Computed values

LiPtTi4 in #123, -2.4% (110) biaxial strain by PET-OMat-S (machine-learned potential) -> lowest optical-branch frequency at the BZ center (negative for an imaginary mode) 101.7 cm⁻¹
YZn2Ge in P4/mmm by LDA -> elastic constant C13 47.99 GPa, elastic constant C33 144.3 GPa, elastic constant C44 63.75 GPa, Hill-averaged Poisson ratio 0.224, speed of sound (longitudinal, polycrystalline) 5.016 km s⁻¹, polycrystalline shear wave velocity 2.991 km s⁻¹
Ga2SeTe2 in #9, -1.5% equibiaxial strain in (010), other strain components zero by PBEsol -> energy difference ΔE with respect to the unstrained lattice 2.857 meV atom⁻¹, average of the two in-plane principal stresses (tension taken as positive) -1.100 GPa
AgCa8Pd3 in #89 by PBEsol -> computed bandgap 0.00 eV
As2Be2KLi in #164 by mBEEF -> mean atomic volume 18.7 A^3/atom
HgMgS2 in #166 by PBEsol -> mean atomic volume 23.9 A^3/atom
tetragonal SrC2 in I4/mmm, +1.2% biaxial strain in the (110) plane by PBEsol -> mean atomic volume 18.8 A^3/atom [measured: unstrained SrC2 (I4/mmm): volume 19.09 Å³/atom (diffraction)]
Ta3Sb2 in R-3m, on the lattice of Sc3Sb2 by PBEsol -> electronic DOS in a window of about ±0.2 eV centered on the Fermi energy 0.758 states/eV per atom
HfZrSnS6 in Cm by r²SCAN+rVV10 -> directionally averaged hole effective mass (harmonic mean) 0.899 m0, maximum zone-centre phonon frequency ω_max of the modelled cell 336.9 cm⁻¹, energy of mixing ΔE_mix (reference states: Zr2SnS6 and Hf2SnS6, both in space group C2/m) 0.227 meV atom⁻¹
AgC2N3 in #62, [001] axis strained by -3%, remaining dimensions unchanged by GW (G0W0 from PBE) -> computed bandgap 5.45 eV
CGe4Sn3 in #156, +2% uniaxial strain parallel to [0001] by HSE06 -> computed bandgap 0.00 eV
B6Cr3Mo2W in #5 by MACE-MPA-0 (machine-learned potential) -> E_form -0.48 eV/atom
HfN3RuV in #44 by PET-OMat-S (machine-learned potential) (remark: without LO-TO splitting) -> maximum zone-center phonon frequency (no LO-TO splitting) 612 cm⁻¹
Cs2F4KRb in #10 by PET-MAD-S 1.6+D3(BJ) (machine-learned potential) -> lowest optical-branch frequency at the BZ center (negative for an imaginary mode) 43.25 cm⁻¹
CuAl2AsSe2 in I-4m2 by PBEsol (remark: doubtful) -> average electronic part of the relative permittivity 8.956, κL (⊥ c, 300 K) 10.99 W m-1 K-1, zero-frequency electronic refractive index (directional average) 2.993
CuTi5 in #65 by r2SCAN (remark: without LO-TO splitting) -> maximum zone-center phonon frequency (no LO-TO splitting) 268 cm⁻¹
Sc2SeTe3Zn in #1 by r2SCAN -> mean atomic volume 33.6 A^3/atom
Al4GaInPd4 in #12, 6 GPa by r2SCAN -> mean atomic volume 16.0 A^3/atom
InSi5 in P4/mmm, on the lattice of InAl5 by BEEF-vdW -> electronic DOS in a window of about ±0.2 eV centered on the Fermi energy 0.473 states/eV per atom
Cu2Pt in #227 by rMS-RPBEl -> computed bandgap 0.00 eV
Co3FeSn8 in #89 by BEEF-vdW -> electronic DOS in a window of about ±0.4 eV centered on the Fermi energy 0.787 states/eV per atom, energy of mixing ΔE_mix (reference states: FeSn2 and CoSn2, both in space group I4/mcm) 20.40 meV atom⁻¹
As2CdO6Pb in #146 by DSH -> computed bandgap 3.16 eV
BaAlGaB2O7 in R3, +2.4% uniaxial strain along [11-20], other dimensions held by PET-OMat-S (machine-learned potential) -> energy difference ΔE with respect to the unstrained lattice 4.532 meV atom⁻¹, σ_uniaxial (tensile > 0) 3.803 GPa
CsLiZnO2 in I-4m2 by r²SCAN+D3(BJ)-ATM -> mean atomic volume 15.0 A^3/atom
Al2LaSi2Y in #164 by PET-OMAD-S (machine-learned potential) -> shear modulus (VRH average) 50.47 GPa, E_VRH 124.8 GPa, elastic constant C11 155.4 GPa, elastic constant C12 70.13 GPa, elastic constant C13 39.88 GPa, elastic constant C33 116.2 GPa
AuNiSn2 in #164 by r2SCAN -> basal-plane resistivity due to electron-phonon scattering at room temperature 8.683 micro-ohm cm, phonon-limited resistivity along the c axis at room temperature 20.12 micro-ohm cm, λ 0.425, 300 K electron mean free path 11.54 nm
Ge3Si in Pmma, +3% biaxial strain in the (010) plane, other dimensions held by Tersoff (force field) -> energy difference ΔE with respect to the unstrained lattice 23.21 meV atom⁻¹, average of the two in-plane principal stresses (tension taken as positive) 5.284 GPa
B-type O3Y2 by r2SCAN -> mean atomic volume 13.8 A^3/atom [measured: O3Y2 (Ia-3): volume 15.07 Å³/atom (298 K, diffraction)]
Rh2Ga2Ge in P-3m1 by HSE06 -> computed bandgap 0.00 eV
pseudobrookite O5Sc2Ti by PBEsol -> computed min. direct gap 3.292 eV
MoV5 in #12 by HISS (remark: doubtful: it relaxed to a cell whose proportions differ from the given one's by over 8%) -> computed bandgap 0.00 eV
Mg2Si2Y in #123, +0.8% (001) biaxial strain by r2SCAN -> εzz (z normal to the (001) plane) -0.228 %